Formula; Space group; Method; Remark; Formation energy per atom [eV/atom]; experimental value
Ba₃RuMn₂O₉; #160; rSCAN; doubtful: it includes the strain energy of another functional's geometry; -2.40; -
dolomite-type Mg₀.₅Cd₀.₅CO₃; -; PBE; -; -1.73; -
Nb₃HfO₈; #71; MACE-MPA-0 (machine-learned potential); -; -2.85; -
RuNiGe; P63/mmc; rev-vdW-DF2; doubtful: it includes the strain energy of another functional's geometry; -0.08; -
Sr3Hf2SnO9; P4/mmm; SevenNet-l3i5 (machine-learned potential); -; -2.98; -
monoclinic copper germanium sulphide; -; optB88-vdW; -; -0.46; formation enthalpy -214 kJ/mol (by electromotive force measurements)
YNbO4; Imm2; revPBE; doubtful: it includes the strain energy of another functional's geometry; -2.98; -
Ca₂PbZrO₆; #225; LAK; -; -2.58; -
ordered Sn₀.₅Ge₀.₂₅Si₀.₂₅O₂; #82; PBE; doubtful: it includes the strain energy of another functional's geometry; -1.73; -
MnCoNi₄Al₄; #99; LAK; doubtful: it includes the strain energy of another functional's geometry; -0.53; -
CdHg₃Zn₂S₆; #156; PBEsol; doubtful: it includes the strain energy of another functional's geometry; -0.43; -
NaAuTe; #194; optB88-vdW; -; -0.51; -
ordered GeS₁.₇₅Se₀.₂₅; #160; PET-OMAD-S (machine-learned potential); -; -0.27; -
Sr₂TaSnO₆; #12; PBE; -; -2.56; -
Mo₂CoNi₂; #107; AM05; doubtful: it includes the strain energy of another functional's geometry; 0.07; -
MgGeSi₂O₇; #5; r2SCAN+D3(BJ); -; -2.71; -